Simulation summary

HfZrFe4Si2 (201) surface in P4/mmm, tetragonal, non-spin-polarized
functional: DFT-r2SCAN
remark: may be polar
surface energy per unit area: 3.03 J/m2

Lu2CTe in R-3m, rhombohedral
functional: DFT-r2SCAN
atomic volume: 20.7 Å³/atom

LiDyOF2 (010) surface in Cmcm, orthorhombic
functional: DFT-r2SCAN
surface energy per unit area: 0.35 J/m2

Ba3V6O17(O2) in P1, triclinic
functional: r²SCAN0
total magnetic moment per atom: 0.00 Bohr magnetons per atom

SrZn3Ti4O12 (310) surface in Im-3, cubic
functional: DFT-r2SCAN
remark: perhaps lowered by a distortion
surface energy per unit area: 1.41 J/m2

Ta2NiOs3Rh2 (001) surface in P-4m2, tetragonal, non-spin-polarized
functional: DFT-r2SCAN
surface energy per unit area: 3.14 J/m2

Zn2Ga2S5 in C2, monoclinic
functional: DFT-HSE06
theoretical bandgap energy: 3.34 eV

Cs5Ti4O6F9 in P63/mmc
functional: DFT-HSE06
enthalpy of formation: -3.09 eV atom⁻¹

MgZrO3 in R-3, (10-14) surface
functional: DFT-r2SCAN
surface energy per unit area: 1.12 J/m2

CsScO2 in P63/mmc
functional: DFT-HSE06
atomic volume: 16.0 Å³/atom

Pd2PTe3 (0001) surface in P-3m1, trigonal
functional: RPBE
RPBE adsorption energy of H: -0.53 eV

Pr2Si2O7 (praseodymium pyrosilicate) in P-1, triclinic
functional: DFT-HSE06
remark: 4f levels left out
theoretical minimum vertical gap between the valence and conduction bands: 6.43 eV

In2Ti4N3 in R-3m, rhombohedral
functional: DFT-r2SCAN
enthalpy of formation: -1.39 eV atom⁻¹

LiPtZn2 in Fm-3m, (110) surface
functional: r²SCAN+rVV10
work function: 4.36 eV

Ti9O17 in Cm, monoclinic
functional: DFT-r2SCAN
atomic volume: 11.5 Å³/atom
lab value: Ti9O17 (P-1): volume 10.45 Å³/atom (diffraction)

1T-VSe2 in P-3m1
functional: DFT-r2SCAN
atomic volume: 21.6 Å³/atom

La3TiO6 in Cmc21, (110) surface
functional: r²SCAN+U+rVV10
IP: 2.52 eV

Co5Pt4 in C2/m, (201) surface, slab: large
functional: DFT-r2SCAN
meta-GGA (r2SCAN) adsorption energy for *O: -0.35 eV

Rb2Hf5TaN9 in Cm, monoclinic
functional: DFT-r2SCAN
mass density: 8.85 g/cm³
cohesive energy per atom: 6.54 eV atom⁻¹

Mg13Ni4VO18 in C2
functional: r²SCAN+U
atomic volume: 9.3 Å³/atom

Ta2Sn in P4/nmm
functional: r²SCAN+rVV10
enthalpy of formation: -0.01 eV atom⁻¹

TlGa3As4 in I-42m, tetragonal
functional: DFT-HSE06
theoretical minimum vertical gap between the valence and conduction bands: 0.51 eV
theoretical Eg (with SOC): 0.37 eV

Si3C5 in I-42m, tetragonal
functional: DFT-r2SCAN
mass density: 3.29 g/cm³
signed distance to the hull of all other phases (positive above): 328 meV/atom
cohesive energy per atom: 6.41 eV atom⁻¹

Rh4HgZnTe2 in P4mm, tetragonal
functional: DFT-r2SCAN
mass density: 9.45 g/cm³
signed distance to the hull of all other phases (positive above): 81 meV/atom
cohesive energy per atom: 3.77 eV atom⁻¹
DOS at EF: 0.23 per eV per atom

Ba3La4Ge13 (010) surface in Cmcm, orthorhombic
functional: DFT-r2SCAN
work function: 1.75 eV

Sr8Ca7CrO16 in P-1, triclinic
functional: DFT-r2SCAN
compression modulus: 99 GPa

YCo2Si2 in I4/mmm, tetragonal
functional: DFT-r2SCAN
current spin polarization (I_maj − I_min)/(I_maj + I_min): 0.00 %
minimum directional plasma frequency: 3.47 eV
highest Drude plasma frequency along any direction: 5.06 eV
ρλ product: 14.9 10⁻¹⁶ Ω m²
minimum ρλ over the transport axes: 10.9 10⁻¹⁶ Ω m²
resistivity–mean free path product along the least favorable axis: 18.2 10⁻¹⁶ Ω m²

Ti5Re3OsPd in Pm, (10-1) surface
functional: DFT-r2SCAN
surface energy per unit area: 2.87 J/m2

double perovskite strontium magnesium tungstate in I4/m, tetragonal
functional: DFT-HSE06
theoretical bandgap energy: 4.48 eV
lab value: band gap 3.6 eV (powder, diffuse reflectance)

LiAg3Ta4O12 in R3, rhombohedral
functional: DFT-r2SCAN
total magnetic moment per atom: 0.00 Bohr magnetons per atom

Hf2ZrCN2 in P4/nmm, tetragonal
functional: DFT-r2SCAN
total magnetic moment per atom: 0.00 Bohr magnetons per atom

CuHg2Cd8MoTe8Se4 in Cm, monoclinic
functional: r²SCAN+rVV10
remark: the magnetic order is undecided
total magnetic moment per atom: 0.12 Bohr magnetons per atom